First-principles data

MgCu$_{2}$Au$_{5}$ (P4/mmm) by r2SCAN meta-GGA -> calculated E$_{g}$ 0.00 eV
Hg$_{3}$S$_{2}$ (P-1) by HSE06+D3 -> formation enthalpy -0.17 eV atom⁻¹
Cs$_{4}$VSiP$_{4}$ (P4$_{2}$/m) by r2SCAN meta-GGA -> volumetric mass density 3.50 g/cm3, ΔE vs. competing phases 50 meV/atom, E$_{coh}$ per atom 3.16 eV atom⁻¹
BaThO3 (Pnma) by r2SCAN meta-GGA -> net magnetization 0.00 μB per atom
Cs$_{3}$CrTe$_{3}$ (P6$_{3}$/mcm) by r2SCAN meta-GGA -> volume 47.0 Å3/atom
CsAcMo2O8 (P-3m1) by HSE06 hybrid DFT -> net magnetization 0.00 μB per atom
AgBiS$_{2}$ (P6$_{3}$/mmc) by HSE06 hybrid DFT -> calculated E$_{g}$ 1.28 eV; vs observed: AgBiS2 (phase not stated): band gap = 0.9 eV (reflectivity)
RhPdAg$_{2}$Cd$_{4}$ (P4mm) by r²SCAN+rVV10 -> volume 17.3 Å3/atom
BaPaUO$_{6}$ (P2$_{1}$2$_{1}$2$_{1}$) by r²SCAN+U -> volume 17.1 Å3/atom
Cr2ThO6 (Fddd) by r²SCAN+rVV10 -> volume 11.9 Å3/atom
Os$_{3}$As$_{2}$P$_{4}$ (Pnnm) by DD-r²SCANH with spin-orbit coupling -> calculated E$_{g}$ 1.08 eV
TaCrGe (P4/nmm) by r2SCAN meta-GGA -> modulus of elasticity in shear 79 GPa, elastic modulus 205 GPa
CuSO4·H2O (P-1) by r²SCAN+rVV10 -> modulus of elasticity in shear 27 GPa, elastic modulus 70 GPa
BiP$_{6}$F$_{3}$ (P-1) by r²SCAN+rVV10 -> formation enthalpy -1.04 eV atom⁻¹
Co$_{4}$Be$_{3}$P (Im-3m) by r2SCAN meta-GGA -> volumetric mass density 6.98 g/cm3, ΔE vs. competing phases -20 meV/atom, E$_{coh}$ per atom 4.59 eV atom⁻¹, D(E$_{F}$) 0.19 per eV per atom
NO$_{3}$ (Cmme) by HSE06 hybrid DFT -> calculated smallest direct gap 2.89 eV
Na2Ta6B3S6 (P-31m) by r2SCAN meta-GGA -> formation enthalpy -1.16 eV atom⁻¹
CaNi$_{4}$Ge$_{3}$ (P4/mmm) by r2SCAN meta-GGA -> volume 15.0 Å3/atom
CuAlSnSe$_{4}$ (I-4) by HSEsol -> calculated smallest direct gap 1.68 eV, volumetric mass density 5.12 g/cm3, ΔE vs. competing phases 12 meV/atom
NaSbBr$_{6}$ (R-3) by r2SCAN meta-GGA -> volumetric mass density 4.01 g/cm3, ΔE vs. competing phases 37 meV/atom, E$_{coh}$ per atom 2.23 eV atom⁻¹
EuTh(BO$_{3}$)$_{2}$ (R-3) by r2SCAN meta-GGA (remark: the magnetic order is undecided) -> max. atomic moment 6.76 Bohr magnetons, volume magnetization μ$_{0M}$ 0.59 T, ferromagnetic stabilization energy relative to the lowest competing magnetic order 0.0 meV per magnetic atom
V$_{3}$CoB$_{2}$ (Amm2) by r2SCAN meta-GGA -> formation enthalpy -0.59 eV atom⁻¹
β-Ag$_{2}$HgI$_{4}$ by HSEsol -> volume 36.8 Å3/atom; vs observed: volume = 36.01 Å³/atom (diffraction)
CePd3Si2 (No. 74) by r2SCAN meta-GGA -> max. atomic moment 1.13 Bohr magnetons, absolute DOS spin polarization at E$_{F}$ 12 %
Hf$_{4}$Ta$_{2}$O$_{13}$ (Ima2) by HSE06 hybrid DFT -> calculated E$_{g}$ 4.39 eV
NbVSe$_{4}$ (P-6m2) by r2SCAN meta-GGA -> net magnetization 0.32 μB per atom
Sr2Ac6O11 (R-3m), compare: mixture by PBEsol against the same mixture -> PBEsol decomposition energy ΔE$_{decomp}$ (compound minus competing-phase mixture) 40 meV/atom
Rb2AgInCl6 double perovskite (Fm-3m) by r²SCAN+rVV10 -> formation enthalpy -1.69 eV atom⁻¹
(PBrCl3)(I3) (P21/m) by HSE06 hybrid DFT -> calculated E$_{g}$ 2.21 eV
RbVWCl$_{6}$ (Cm) by r²SCAN+U+rVV10 -> volume 28.3 Å3/atom
La$_{2}$CTe (R-3m) by r2SCAN meta-GGA -> net magnetization 0.00 μB per atom
LiY2CuSe4 (R3m) by r2SCAN meta-GGA -> formation enthalpy -1.69 eV atom⁻¹